First-principles data

formula	space group	case	theory	remark	result	lab value
epsilon-SnCu$_3$	Pmmn	Ag$_{\mathrm{Cu}}$ center (site 1 of 2), Ag doping level: 4.17%	GGA-PBEsol	-	density of states within about 0.4 eV of the Fermi level 0.260 states/eV per atom	-
HfSiO$_4$ (hafnium silicate)	F$\bar{4}$3m	In$_{\mathrm{Si}}$ center, 1 of 4 replaced	GGA-PBE	-	lattice constant a 8.513 Å; mean distance from the doped site to its 4 nearest neighbours 2.010 Å; change in volume per atom 8.151 %	-
Nb (niobium)	-	(110) surface, 4.7 Å thin film	GGA-PBEsol	-	work function 4.52 eV	work function 4.63 eV ((110) face)
Hf4Ni4SiGe3	P-43m	-	MACE-MPA-0 (machine-learned potential)	-	shear modulus (Hill average) 75.29 GPa; Young's modulus (Hill average) 194.1 GPa; highest zone-centre vibration of the computed cell 310.3 cm⁻¹; energy of mixing from HfNiSi and HfNiGe in the F-43m structure 1.193 meV/atom	-
ordered Hf$_{0.5}$Zr$_{0.5}$O$_2$	Pc	N$_{\mathrm{O}}$ center (site 2 of 4), N doping level: 12.5%	r²SCAN	doubtful	largest spin moment on one atom 0.519 μB	-
In3Al2P3As2	Cm	(010) surface, 8.2 Å film	GGA-PBEsol	-	surface energy 0.70 J/m²	-
NaPF$_6$ (sodium hexafluorophosphate)	R$\bar{3}$	neutral V$_{\mathrm{Na}}$ center, supercell size: 32 atoms	DFT-LDA	-	net spin moment of the cell 1 μB; largest spin moment on one atom 0.090 μB	-
In$_3$Al$_3$Y$_2$N$_8$	Cmm2	-	GGA-PBE	-	hole mass (harmonic mean over directions) 1.516 m_e; shear modulus (Hill average) 45.67 GPa; Young's modulus (Hill average) 123.2 GPa; highest zone-centre vibration of the computed cell 659.3 cm⁻¹	-
WMoSe4	-	sheet	r²SCAN	-	ionization potential 5.39 eV	-
Ta$_4$ZrC$_5$	R$\bar{3}$m	N$_{\mathrm{C}}$ center (site 2 of 3), 1 of 20 replaced	PET-OMat-S (machine-learned potential)	-	substitution energy -1.32 eV	-
hexagonal GST-147	P$\bar{3}$m1	Pb$_{\mathrm{Sb}}$ center (site 1 of 2), 1 of 16 replaced	PET-OMAD-S (machine-learned potential)	doubtful: it includes the strain energy of another functional's geometry	substitution energy -0.39 eV	-
NiBr$_2$ (nickel bromide)	R$\bar{3}$m	nanosheet, 1-layer-thick film	DFT-LDA	-	ionization potential 5.99 eV	-